crystal	space group	system	experiment	functional	remark	result
MgCaSr2Cl8	Cmmm	-	-	DFT (PBEsol)	-	hole mass (harmonic mean over directions) 2.408 m_e
Cu2Co	P-3m1	-	-	EAM (force field)	-	bulk modulus 133 GPa
AgLi5Y4La2	I4/mmm	-	-	DFT (r2SCAN)	-	lattice constant a 5.234 Å; lattice constant c 23.34 Å; density 4.030 g/cm³; mean distance to the nearest neighbour 3.227 Å
GaCr2C MAX phase	-	-2% equibiaxial strain in (0001)	unstrained GaCr2C (Cr2AlC type, P63/mmc): band gap 0 eV (a metal, no gap)	AM05	-	calculated band gap 0.00 eV
GaPO4	P6222	-	-	TASK	doubtful	hole mass (harmonic mean over directions) 3.522 m_e
MgCo2Si	Fm-3m	-	-	vdW-DF	-	energy of formation -0.23 eV/atom
TiCoSn	P-62m	on the lattice of ZrCoSn	-	DFT (PBEsol)	-	density of states within about 0.2 eV of the Fermi level 0.514 states/eV per atom
ordered Ga0.2Al0.8P0.4As0.6	R3m	sheared by +5.4% between the [11-20] and [0001] axes	-	GFN1-xTB (tight binding)	-	energy relative to the unstrained cell 5.384 meV/atom; shear stress 1.463 GPa
Hg3PbTe4	Cm	-	-	DFT (PBEsol)	doubtful: a label or description may not fit the structure that was computed	calculated band gap 0.00 eV
WS2	P-6m2	under 0.5 GPa	WS2 (P63/mmc) at ambient pressure: smallest direct gap 2.0 eV (300 K, A exciton transition energy, exciton binding not added)	rev-vdW-DF2	-	calculated smallest direct gap 1.822 eV
Ni7Zr	P-6m2	-	-	PBEsol+DMFT	-	largest lasting moment of a d shell in the paramagnet 0.276 μB; largest instantaneous moment of a d shell 1.050 μB; mass enhancement of the quasiparticles 1.827
Hg2Cd5Te7	R3m	-1.5% equibiaxial strain in (0001)	-	DFT (r2SCAN)	-	strain normal to the (0001) plane 1.235 %
Ca6CTeCl6	P4/mmm	-	-	PET-OMat-S (machine-learned potential)	-	volume 27.1 Å³/atom
CrTa2	I4/mmm	-	-	DFT (PBEsol)	-	bulk modulus 223 GPa
PbPdF6	R-3m	-	-	hybrid DFT (HSE06)	-	volume 13.7 Å³/atom
SnZnY	P63/mmc	+0.5% equibiaxial strain in (0001)	-	DFT (r2SCAN)	-	density of states within about 0.2 eV of the Fermi level 0.439 states/eV per atom; energy relative to the unstrained cell 0.517 meV/atom; mean in-plane stress, positive in tension 0.579 GPa
C6H3I2NO3	P-1	-	volume 14.42 Å³/atom (120 K, diffraction)	r²SCAN+D3(BJ)	-	volume 14.4 Å³/atom
BiAs7S12	Pm	fixed BiAs7Se12 cell	-	r²SCAN+D3(BJ)	-	hole mass (harmonic mean over directions) 2.201 m_e
Tl2PdNaF6	I4/mmm	-	-	rSCAN	-	calculated band gap 0.00 eV
In2ZnGeO6	R3	under uniaxial strain of -0.8% in the [0001] direction	-	DFT (PBEsol)	-	volume 11.1 Å³/atom
Al2PtRu	Fmm2	-	-	hybrid DFT (HSE06)	-	calculated band gap 0.00 eV
ordered Sn0.5Ge0.5	C2/m	-	-	DFT-LDA	doubtful	mean Fermi velocity 8.620 10⁵ m/s
C26H18Se2	P-1	-	-	r²SCAN+D3(BJ)	-	longest distance from Se to its first shell of neighbours 1.937 Å
UCs2O2Cl4	C2/m	+1.5% equibiaxial strain in (001)	-	r²SCAN+D4	-	static permittivity 6.0